1. ordered Ta$_{0.8}$Nb$_{0.2}$N [Amm2], O substitutional on N (site 4 of 5), 20% O-doped: PBEsol unit-cell edge length a 2.894 Å, unit-cell parameter b 2.925 Å, unit-cell parameter c 25.38 Å, mean distance between the dopant and its 6 nearest neighbours 2.257 Å, ΔV/V (per-atom volumes) 0.844 %
2. Au$_{2}$CdInSn [P-6m2]: PBEsol unit-cell edge length a 4.393 Å, unit-cell parameter c 13.36 Å
3. α-O$_{2}$Pt [P-3m1], Cl substitutional on O, 1 in every 18 substituted: PBE+D3(BJ) unit-cell edge length a 3.167 Å, unit-cell parameter c 4.358 Å, mean distance between the dopant and its 3 nearest neighbours 2.359 Å, ΔV/V (per-atom volumes) 6.456 %
4. Li$_{2}$S [Immm], Bi substitutional on S, doped at 1 in 8, biaxially strained by +3.6% in the (110) plane: PBE unit-cell edge length a 4.117 Å, unit-cell parameter b 4.177 Å, unit-cell parameter c 5.907 Å, mean distance between the dopant and its 8 nearest neighbours 2.734 Å, ΔV/V (per-atom volumes) 3.015 %
5. As$_{4}$In$_{7}$Sb$_{3}$ [P1]: r2SCAN unit-cell edge length a 6.312 Å, unit-cell parameter b 7.707 Å, unit-cell parameter c 9.972 Å
6. ThGa2 [I41/amd], In substituting for Ga, under +1.6% of biaxial strain in the (001) plane, 25% In: PBEsol unit-cell edge length a 4.278 Å, unit-cell parameter c 15.04 Å, mean distance between the dopant and its 3 nearest neighbours 2.548 Å, ΔV/V (per-atom volumes) 4.177 %
7. HPbOBr [Pnma]: r2SCAN unit-cell edge length a 7.432 Å, unit-cell parameter b 4.105 Å, unit-cell parameter c 10.08 Å, mass per unit volume 6.569 g/cm³, average nearest-neighbor distance 1.786 Å, minimum interatomic distance 0.971 Å [experiment: a = 7.384, b = 4.089, c = 10.01 Å (Guinier powder X-ray diffraction, on the paper's own axes), density = 6.721 g/cm³ (rhombic (laurionite-type, bromolaurionite), single crystal, 292 K, printed as specific gravity)]
8. AlGa$_{2}$N$_{3}$ [R3]: PBE unit-cell edge length a 5.521 Å, unit-cell parameter c 15.54 Å